Calculated properties

formula  space group  case  experiment  theory  remark  result
HfTe  P4/nmm  Bi at the Hf position (Bi_Hf), substitution level 1/16  -  r²SCAN+SOC  -  density of states within about 0.4 eV of the Fermi energy 0.461 states/eV per atom
Sc3Ga  -  thin (10-10)-oriented layer, ≈11-Å-thick layer  -  r²SCAN  -  workfunction 3.22 eV
CuCNS  P63mc  Na at the Cu position (Na_Cu), substitution level 1/8  undoped CuCNS (P63mc): band gap 3.6 eV  HSE06  -  computed largest eigenvalue gap in the neighborhood of the Fermi level 3.522 eV; computed energy of the lowest unoccupied state relative to the highest occupied state 3.522 eV
ordered Si0.25Ge0.75S  C2  -  -  r²SCAN+D3(BJ)  doubtful: the cell and its end members may not have kept one structure  excess enthalpy over a mechanical mixture of Imma SiS and Imma GeS -0.098 meV/atom
Al2NAs  P3m1  -  -  LDA  -  density of states within about 0.4 eV of the Fermi energy 0.093 states/eV per atom
BiScTe3  R3m  two-dimensional structure, 1 ML  -  r²SCAN+D3(BJ)  doubtful  EA 4.69 eV
A15 Nb3Pt  Pm-3n  Ru at the Pt position (Ru_Pt), 25% Ru substitution  -  LDA  -  density of states within about 0.4 eV of the Fermi energy 0.975 states/eV per atom
HfTaSi2C4  P3m1  (11-20) surface, 6.5 Å film  -  r²SCAN+SOC  -  EA 3.23 eV
BaSr2Zn  P4/mmm  (110) surface, 11.2 Å film  -  optB88-vdW  -  density of states within about 0.2 eV of the Fermi energy 0.854 states/eV per atom
Hf8C3N3  P-1  neutral vacant Hf site (Va_Hf) (site 2 of 5), 28-atom host supercell, chemical potentials taken from the elemental phases  -  PBEsol  -  defect formation energy 3.71 eV
CdZn3Se3Te  P3m1  -  -  PBEsol  -  E_form -0.53 eV atom⁻¹
HfZr3S6Se2  P1  neutral Se interstitial, 24-atom cell, from the pure elements  -  r²SCAN+D3(BJ)-ATM  doubtful: it includes the strain energy of another functional's geometry  defect formation energy 1.64 eV